Computed values

crystal	space group	system	theory	remark	result	experimental value
trigonal Cr1 Mn1 S1 Te1	P3m1	-	PBEsol	-	atomic volume 17.1 Å³ per atom	-
tetragonal KRuO4 (potassium perruthenate)	I41/a	under biaxial strain of +3% in the (110) plane	SevenNet-0 (machine-learned potential)	-	strain energy 2.666 meV/atom; mean in-plane stress (negative in compression) 0.722 GPa	-
smithsonite (zinc carbonate)	-	+3% biaxial (10-10) strain at constant perpendicular cell length	HSE06@PBE	-	calculated VBM–CBM gap 5.17 eV	-
NiO2	-	sheet, -1.5% biaxial strain in its plane	PET-MAD-S 1.6 (machine-learned potential)	-	strain energy 6.619 meV/atom; mean normal membrane stress (tension positive) -3.301 N/m	-
SnSi5C6	P3m1	-0.75% biaxial strain in the (10-10) plane	r2SCAN	-	c lattice constant 15.47 Å; ρ 4.131 g/cm^3; avg. NN distance rNN 1.887 Å; shortest center-to-vertex distance in the Si coordination polyhedron 1.829 Å; longest Si bond length in the first coordination shell 1.926 Å; (10-10) out-of-plane strain 0.266 %	-
monoclinic Ge4 Ni3 Pt1	Pm	-	PET-OMat-S (machine-learned potential)	-	lowest ω_opt(Γ) (< 0 if imaginary) 79.10 cm-1	-
cubic EuTiO3 (ETO)	Pm-3m	under uniaxial strain of +2% in the [110] direction	PBE	-	atomic volume 12.2 Å³ per atom	unstrained EuTiO3 (Pm-3m): volume = 11.91 Å³/atom (diffraction)
trigonal Mo1 N2 Ta1	P-3m1	-	PBEsol	without LO-TO splitting	maximum zone-center phonon frequency (no LO-TO splitting) 603 cm-1	-
cubic Nb (niobium metal)	Im-3m	under biaxial strain of -1.5% in the (001) plane	r²SCAN+SOC	-	atomic volume 17.8 Å³ per atom	unstrained Nb (Im-3m): volume = 18.56 Å³/atom (diffraction)
trigonal Ga5 In3 P8	P3m1	-	PET-MAD-S 1.6 (machine-learned potential)	-	compression modulus 73 GPa	-
orthorhombic Au1 In1 N2 Sr4	Amm2	-	PBEsol	-	a-axis length 5.229 Å; b 3.722 Å; c lattice constant 19.84 Å; ρ 5.935 g/cm^3; avg. NN distance rNN 2.628 Å; shortest center-to-vertex distance in the In coordination polyhedron 2.870 Å	-
orthorhombic Mo1 Se8 Ta2 W1	Imm2	-	SevenNet-0 (machine-learned potential)	doubtful: it includes the strain energy of another functional's geometry	ΔHf -0.73 eV/atom	-